First-principles data

Task: estimate the DFT (LDA) result for monoclinic ZnCd₂Hg₃S₃Te₃ (Cm, #8) (under biaxial strain of +0.5% in the (001) plane).
Answer: elastic strain energy 0.414 meV per atom and average of the two in-plane principal stresses (tension taken as positive) 0.471 GPa

Q: What does DFT (r2SCAN) give for orthorhombic Pb₂ZrTiO₆ (PZT 50/50) (Pmm2, #25) (under 5 GPa)?
A: The theoretical Eg (direct) is 2.720 eV.

Task: estimate the PET-OMAD-S+D3(BJ) (machine-learned potential) result for tetragonal NaAlSi₂N₄ (I4̄, #82).
Answer: lowest q = 0 optical phonon frequency ν_opt (minus sign if imaginary) 244.6 cm^-1

Q: What does SevenNet-0 (machine-learned potential) give for orthorhombic Hf₂TiCN₂ (Imm2, #44) (under biaxial strain of +0.75% in the (001) plane)?
A: The elastic strain energy is 1.746 meV per atom and the average of the two in-plane principal stresses (tension taken as positive) is 3.280 GPa.

Task: estimate the DFT-PBEsol result for monoclinic Sn₂LaTaO₆ (C2/m, #12).
Answer: atomic volume 15 Å³/atom

Q: What does GLLB-SC give for MgZnSc4O8 (F-43m)?
A: The hole eff. mass (directional harmonic avg.) is 1.356 m0.

Q: What does DFT-PBEsol give for MnTe (P63/mmc) (+1.5% biaxial strain in the (11-20) plane, other dimensions held)?
A: The average electron speed at the Fermi level is 3.343 10⁵ m/s, the highest spin moment of any atom is 3.675 μ_B, the elastic strain energy is 1.628 meV per atom and the average of the two in-plane principal stresses (tension taken as positive) is 1.339 GPa.
Experimentally, MnTe (P63/mmc) has an ordered moment of 4.62 μB (for Mn, at 2 K, by neutron diffraction, on a single crystal).

Task: estimate the DFT-PBEsol result for trigonal MgCoAsCl (P3m1, #156).
Answer: atomic volume 20 Å³/atom